Computed values

According to B3LYP, cubic hafnium silicate [F-43m] has a calculated E_g of 6.55 eV. Measurements on HfSiO4 (amorphous) find a band gap of 6.0 eV.
At the SCAN level, hexagonal MnNa6Te4 [P63mc] (nonmagnetic calculation) shows a calculated E_g of 0.00 eV.
At the DFT-PBEsol level, tetragonal Al5Mg2 [I4/mmm] shows a calculated E_g of 0.00 eV.
At the PBE0@PBE level, ferroelectric lithium tantalate [R3c] (biaxial ε_∥ = +0.5%, (0001) plane) shows a calculated E_g of 6.25 eV. In experiments on unstrained LiTaO3 (R3c), the band gap is 4.7 eV.
At the DFT-PBEsol level, a 2D sheet of ordered MgBr1.5Cl0.5 shows a calculated E_g of 3.46 eV.
According to DFT (LDA), hexagonal ordered In0.5Ga0.5S0.5Se0.5 [P-6m2] (P = 6 GPa) has a calculated E_g of 0.66 eV.
At the SCAN level, TlInClBr [P4mm] shows a calculated E_g of 2.07 eV.
According to r2SCAN+rVV10, monoclinic NbLaBa2O6 [C2/m] (biaxial ε_∥ = -1%, (100) plane) has a calculated E_g of 3.62 eV.
According to rVV10, A15 V3Sb [Pm-3n] has a calculated E_g of 0.00 eV. When it is measured, the band gap is 0 eV (A15, a metal, no gap).
At the PBEsol0 level, C [Fd-3m] shows a calculated E_g of 5.95 eV. Measurements on it find a band gap of 5.4 eV (diamond, 0 K).
According to LAK, tetragonal Pb2MgSr2O7 [P-421m] has a calculated E_g of 1.86 eV.
At the DFT-PBEsol level, hexagonal tantalum disilicide [P6/mmm] shows a calculated E_g of 0.00 eV. As measured, TaSi2 (P6422) has a band gap of 0 eV (a metal, no gap).